When SiH4 in I-43m, cubic is calculated with HSE06+BSE, the lowest direct exciton binding energy is 1.988 eV, the lowest bright exciton energy is 6.355 eV and the BSE refractive index at 589 nm is 1.728.

When C7H6N4S in P-1, triclinic is calculated with r²SCAN+rVV10, the V/N is 10.5 Å³/atom. As measured, C7H6N4S (P-1) has a volume of 11.13 Å³/atom (100 K, diffraction).

When BaTiO3 in P21/m is calculated with PBEsol, the V/N is 18.8 Å³/atom. Experimentally, BaTiO3 (R3m) has a volume of 12.83 Å³/atom (diffraction).

We ran PBEsol on AgCuMgSiSe4 in I-4, tetragonal and found that its average electron effective mass is 0.11 mₑ.

We ran r2SCAN on Ba2InBiP in P2_1/m, monoclinic (at 0.5 GPa) and found that its V/N is 36.7 Å³/atom.

When MnTe2 in Cmce, orthorhombic ((001) biaxial strain, ε = -0.8%) is calculated with rev-vdW-DF2, the magnetic moment per atom is 0.90 μB per atom.

We ran PBEsol on SrMoS4 in I4_1/amd, tetragonal (under biaxial strain of +4.5% in the (001) plane, other dimensions fixed) and found that its average electron effective mass is 0.61 mₑ.

We ran PBEsol on Mg2ZrPbO6 in R3 (+1% biaxial strain in the (0001) plane) and found that its average electron effective mass is 0.50 mₑ.

We ran HISS on TiNb3S4Se4 in P3m1, trigonal (at 6 GPa) and found that its theoretical VBM–CBM gap is 0.00 eV.

When Mg2Cu in P-3m1, trigonal is calculated with LDA, the electronic density of states near the Fermi level (within about 0.2 eV) is 0.334 states/eV per atom.

We ran WC on Nb5Zn in P4/mmm, tetragonal and found that its electronic density of states near the Fermi level (within about 0.2 eV) is 1.051 states/eV per atom.

When NbW2Mo4 in C2/m, monoclinic (+1.6% [001] uniaxial strain, lateral dimensions fixed) is calculated with r2SCAN, the average nearest-neighbor distance is 2.731 Å, the min. Mo–1NN distance is 2.712 Å and the longest Mo bond length in the first coordination shell is 2.807 Å.